First-principles data

Within WC, NbAl (space group P213) (on the lattice of NbSn) is found to have a density of electronic states g(E) within roughly 0.2 eV on either side of the Fermi level of 1.039 states/eV per atom. Within WC, cubic CaCu5 (space group F-43m) (keeping the LaCu5 lattice) is found to have a density of electronic states g(E) within roughly 0.2 eV on either side of the Fermi level of 0.487 states/eV per atom. Within PBEsol, Hf2RhAu (space group P4/mmm) is found to have a density of electronic states g(E) within roughly 0.2 eV on either side of the Fermi level of 0.815 states/eV per atom, an avg. Fermi velocity v_F of 4.404 10⁵ m/s, a G_VRH of 28.97 GPa, a VRH-averaged elastic modulus E of 82.17 GPa, a stiffness matrix element C11 of 175.3 GPa and a stiffness matrix element C12 of 149.8 GPa. Within HSE06, monoclinic Cd2GaAl (space group C2/m) is found to have a density of electronic states g(E) within roughly 0.2 eV on either side of the Fermi level of 0.309 states/eV per atom and an avg. Fermi velocity v_F of 13.11 10⁵ m/s. Ti6PtAg (space group Pm-3) was studied in WC (remark: doubtful: the average over energy may be far from the value at the Fermi level itself, and can even change the other way), where its density of electronic states g(E) within roughly 0.2 eV on either side of the Fermi level equals 1.213 states/eV per atom. Within rMS-RPBEl, hexagonal Cu6AuAl (space group P-6m2) (remark: doubtful) is found to have a density of electronic states g(E) within roughly 0.2 eV on either side of the Fermi level of 0.253 states/eV per atom. Within PBEsol, trigonal ZrVNb2N4 (space group P3m1) is found to have a density of electronic states g(E) within roughly 0.2 eV on either side of the Fermi level of 0.267 states/eV per atom, a G_VRH of 180.1 GPa, a VRH-averaged elastic modulus E of 453.6 GPa, a stiffness matrix element C11 of 564.8 GPa, a stiffness matrix element C12 of 188.7 GPa and a stiffness matrix element C13 of 170.1 GPa. Within HISS+SOC, tetragonal BaCaCu (space group I4mm) is found to have a density of electronic states g(E) within roughly 0.2 eV on either side of the Fermi level of 0.747 states/eV per atom and an avg. Fermi velocity v_F of 4.176 10⁵ m/s. orthorhombic YPb2 (space group Cmcm) was studied in vdW-DF3-opt2, where its density of electronic states g(E) within roughly 0.2 eV on either side of the Fermi level equals 0.515 states/eV per atom. Within HSE06, tetragonal V7Pt (space group I4/mmm) is found to have a density of electronic states g(E) within roughly 0.2 eV on either side of the Fermi level of 0.500 states/eV per atom, a G_VRH of 74.06 GPa, a VRH-averaged elastic modulus E of 200.8 GPa, a stiffness matrix element C11 of 314.4 GPa, a stiffness matrix element C12 of 220.4 GPa and a stiffness matrix element C13 of 156.0 GPa. Within vdW-DF3-opt2, triclinic ZrAuCl6 (space group P-1) (-3% isotropic strain within the (010) plane) is found to have a density of electronic states g(E) within roughly 0.2 eV on either side of the Fermi level of 0.575 states/eV per atom, an E_strain of 10.53 meV atom⁻¹ and an avg. in-plane stress (+ = tension) of -2.324 GPa. Within optB88-vdW, trigonal TiMoSi2C4 (space group P3m1) (at 12 GPa) is found to have a density of electronic states g(E) within roughly 0.2 eV on either side of the Fermi level of 0.259 states/eV per atom. Within LDA, Au5AgZn (space group P4/mmm) is found to have a density of electronic states g(E) within roughly 0.2 eV on either side of the Fermi level of 0.267 states/eV per atom. MgFeF6 (space group R-3) was studied in PBEsol (remark: doubtful: two programs disagree under PBEsol), where its density of electronic states g(E) within roughly 0.2 eV on either side of the Fermi level equals 0.572 states/eV per atom and its DOS spin polarization near E_F equals 99.28 %. Within vdW-DF3-opt1, orthorhombic Y2ZnSi2 (space group Immm) is found to have a density of electronic states g(E) within roughly 0.2 eV on either side of the Fermi level of 0.715 states/eV per atom. Within LDA, HfVP (space group P-62m) is found to have a density of electronic states g(E) within roughly 0.2 eV on either side of the Fermi level of 1.232 states/eV per atom and a largest on-site spin moment of 0.000 μ_B. tetragonal Ti2Ge (space group I4/mcm) was studied in HSE06, where its density of electronic states g(E) within roughly 0.2 eV on either side of the Fermi level equals 0.331 states/eV per atom. TaIrAuNi (space group I-4m2) was studied in optB86b-vdW, where its density of electronic states g(E) within roughly 0.2 eV on either side of the Fermi level equals 0.450 states/eV per atom and its avg. Fermi velocity v_F equals 4.479 10⁵ m/s. Within LDA, RbErTe2 (space group R-3m) is found to have a density of electronic states g(E) within roughly 0.2 eV on either side of the Fermi level of 4.404 states/eV per atom, an avg. Fermi velocity v_F of 0.340 10⁵ m/s, a DOS spin polarization near E_F of -94.41 % and a largest on-site spin moment of 2.561 μ_B. Within r2SCAN-L, hexagonal Hg2WMoN4 (space group P-6m2) is found to have a density of electronic states g(E) within roughly 0.2 eV on either side of the Fermi level of 0.429 states/eV per atom. Zr3ZnC (space group Pm-3m) was studied in r2SCAN-L, where its density of electronic states g(E) within roughly 0.2 eV on either side of the Fermi level equals 0.503 states/eV per atom. trigonal In3NPAs (space group P3m1) (at 2 GPa) was studied in r2SCAN, where its density of electronic states g(E) within roughly 0.2 eV on either side of the Fermi level equals 0.096 states/eV per atom. Within PBEsol, trigonal Y3AuAg2 (space group P-3m1) is found to have a density of electronic states g(E) within roughly 0.2 eV on either side of the Fermi level of 0.662 states/eV per atom, a G_VRH of 32.40 GPa, a VRH-averaged elastic modulus E of 86.01 GPa, a stiffness matrix element C11 of 130.2 GPa, a stiffness matrix element C12 of 62.98 GPa and a stiffness matrix element C13 of 57.20 GPa. Within MVS, Sc6O (space group P-31m) is found to have a density of electronic states g(E) within roughly 0.2 eV on either side of the Fermi level of 1.308 states/eV per atom. Within rev-vdW-DF2, trigonal TiMnTe4 (space group P-3m1) (at 0.5 GPa) is found to have a density of electronic states g(E) within roughly 0.2 eV on either side of the Fermi level of 0.645 states/eV per atom, a DOS spin polarization near E_F of -16.01 % and a largest on-site spin moment of 2.914 μ_B. Within HSE06, CdRhPdZn (space group F-43m) (on the lattice of MgRhPdZn) is found to have a density of electronic states g(E) within roughly 0.2 eV on either side of the Fermi level of 0.138 states/eV per atom. In the lab, AuMnSb (F-43m) shows an ordered moment of 4.2 μB (for Mn). Within PBEsol+SOC, tetragonal AuMnSb (space group P4/nmm) (remark: not the ground state) is found to have a density of electronic states g(E) within roughly 0.2 eV on either side of the Fermi level of 0.632 states/eV per atom, a largest on-site spin moment of 3.091 μ_B and a highest atom-resolved orbital moment m_L in absolute value of 0.053 μ_B. Within optB88-vdW, tetragonal NbPt3 (space group P4/mmm) is found to have a density of electronic states g(E) within roughly 0.2 eV on either side of the Fermi level of 0.772 states/eV per atom and an avg. Fermi velocity v_F of 5.804 10⁵ m/s. Ca2AgCuAs2 (space group P-6m2) (on the lattice of Sr2AgCuAs2) was studied in LDA, where its density of electronic states g(E) within roughly 0.2 eV on either side of the Fermi level equals 0.141 states/eV per atom. rhombohedral ZnLaPtAu (space group R3m) (keeping the MgLaPtAu lattice) was studied in revTPSS, where its density of electronic states g(E) within roughly 0.2 eV on either side of the Fermi level equals 0.453 states/eV per atom and its avg. Fermi velocity v_F equals 6.083 10⁵ m/s. Within AM05, C15 NbCr2 is found to have a density of electronic states g(E) within roughly 0.2 eV on either side of the Fermi level of 1.165 states/eV per atom. Within r2SCAN, NiAu2Zn3 (space group P4/mmm) is found to have a density of electronic states g(E) within roughly 0.2 eV on either side of the Fermi level of 0.326 states/eV per atom.